Calculated properties

| Crystal | Symmetry | Method | Remark | Enthalpy of formation [eV per atom] | observed |
|---|---|---|---|---|---|
| Tl3TaO4 | I-43m | PBEsol | - | -1.54 | - |
| half-Heusler MgNiBi | - | PBEsol | - | -0.23 | - |
| NbMoN2 | P63/mmc | r2SCAN+SOC | - | -0.89 | - |
| ScInN2 | P4/mmm | PET-OMat-S (machine-learned potential) | - | -0.79 | - |
| KBa₃ | Fm3̄m | PBEsol | - | 0.13 | - |
| Nb₃Ag | Pm3̄m | PBE+SOC | - | 0.25 | - |
| Ir₃Pt | Pm3̄m | PET-OMAD-S (machine-learned potential) | - | 0.07 | - |
| ScYAl2N4 | P4mm | MS2 | - | -1.41 | - |
| Ga4As3Sb | P3m1 | PBEsol | - | -0.23 | - |
| TiHfCP | P3m1 | PET-MAD-S 1.6 (machine-learned potential) | - | -1.01 | - |
| Na₂PdH₂ | I4/mmm | PBEsol | - | -0.26 | - |
| B2 IrAl | - | PET-OMat-S (machine-learned potential) | - | -0.95 | formation enthalpy = -0.9613 eV/atom (powder, direct synthesis calorimetry) |
| L21 ZrPd₂Al | - | LDA | - | -0.83 | - |
| LaPd₂Pb | P4/mmm | PET-OMAD-S (machine-learned potential) | - | -0.58 | - |
| LiAsCl₆ | R3̄ | LDA | - | -1.19 | - |
| ZrNbSi₂ | R3̄m | SevenNet-0 (machine-learned potential) | doubtful: it relaxed to a cell whose proportions differ from the given one's by over 8% | -0.55 | - |